Simulation summary

HfCo₂In in Fm3̄m
functional: MS2
heat of formation: -0.4 eV atom⁻¹

Mg₃BN₃ (magnesium boron nitride) in P4/mmm, at a pressure of 4 GPa
functional: r²SCANh
calculated Eg^dir: 1.482 eV

cubic perovskite barium titanate
functional: Hartree-Fock+SOC
average volume per atom: 13 Å³/atom
observed: volume 12.86 Å³/atom (diffraction)

TiNb6In in Pm-3
functional: DFT (LDA)
mean density of states in a window of roughly ±0.2 eV centred on EF: 1.243 states/eV per atom

KB2NbO6 in R-3
functional: evGW0@r²SCAN
calculated Eg^dir: 5.231 eV

TiAu₃ in I4/mmm
functional: DFT-HSE06
average volume per atom: 17 Å³/atom

Hf₈TeSeS₂ in Imm2
functional: DFT-PBEsol
longitudinal wave speed cL in a polycrystal: 4.442 km/s
transverse sound velocity vt of the polycrystalline aggregate: 2.550 km/s
elastic Debye temperature θD: 309.9 K

In₃GaP₃As in Pmm2
functional: DFT-HSE06
remark: doubtful: it includes the strain energy of another functional's geometry
heat of formation: -0.4 eV atom⁻¹

Cs₂PdCuCl₆ in I4/mmm
functional: DFT-HSE06
mean density of states in a window of roughly ±0.4 eV centred on EF: 0.228 states/eV per atom

Cr3Si-type Ti₃Pt, (111) biaxial strain, ε = -2%
functional: DFT-r2SCAN
a-axis length: 4.993 angstrom
volumetric mass density: 9.047 g/cm3
mean nearest-neighbor separation: 2.560 angstrom
shortest Pt–X distance (X in the first shell): 2.749 angstrom
longest Pt bond length in the first coordination shell: 2.833 angstrom
strain along the (111) plane normal: 2.195 %
observed: unstrained Ti3Pt (A15, Pm-3n): a = 5.033 Å

TaPd₂ in Immm
functional: TM
mean density of states in a window of roughly ±0.2 eV centred on EF: 0.592 states/eV per atom
average Fermi velocity: 5.203 10⁵ m/s
free-carrier plasma energy averaged over all directions: 5.540 eV
direction-averaged resistivity scaling figure of merit (ρ0λ): 9.215 10⁻¹⁶ Ω m²

BaCuSb in Cmcm
functional: r²SCAN+SOC
calculated E_gap: 0.0 eV

NiPtAg₂O₄ in P2/m, +3% uniaxial deformation along [010], cell otherwise fixed
functional: DFT-PBEsol
minimum optical phonon frequency ω_min at the Γ point (imaginary modes negative): 13.89 cm⁻¹

SbInS3 in R3c
functional: DFT-r2SCAN
a-axis length: 6.934 angstrom
c lattice constant: 18.34 angstrom
volumetric mass density: 4.341 g/cm3
mean nearest-neighbor separation: 2.542 angstrom
mean bond length at the In site for 6-fold coordination: 2.662 angstrom

Ba2HgTe2F2 in P-4m2
functional: DFT-HSE06
average volume per atom: 29 Å³/atom

Ag₂CdThTe₄ in P2/m
functional: DSH
calculated Eg^dir: 1.347 eV

MgIn₂SeS₃ in P1, +3.6% strain applied along the [100] axis
functional: DFT-HSE06
calculated E_gap: 2.7 eV

Co2FeSi in Fm-3m, -3.6% uniaxial strain along [001]
functional: HSEsol
remark: without LO-TO splitting
highest-frequency Γ mode without LO–TO splitting: 356 cm⁻¹

scrutinyite (lead dioxide), +1% uniaxial deformation along [100], cell otherwise fixed
functional: DFT-HSE06
calculated E_gap: 0.3 eV
observed: unstrained PbO2 (β, P42/mnm): optical gap 1.7 eV

Ag₃SO₄F in P4̄3m, -3% strain applied along the [110] axis
functional: DD-RSH-CAM
calculated E_gap: 4.8 eV

InGa₂AlSb₄ in Amm2
functional: DFT-HSE06
mean bond length at the Ga site for 4-fold coordination: 2.676 angstrom

zinc metasilicate ilmenite
functional: DFT-HSE06
calculated Eg^dir: 6.185 eV

PtCu₂Ga in P4/mmm
functional: DFT-r2SCAN
average volume per atom: 13 Å³/atom

CoWP₂ in P6₃/mmc
functional: DFT-r2SCAN
volumetric mass density: 9.683 g/cm3
mean nearest-neighbor separation: 2.306 angstrom
a-axis length: 3.290 angstrom
c lattice constant: 11.15 angstrom
⟨dNN⟩ (Co site, 6-fold coordination): 2.251 angstrom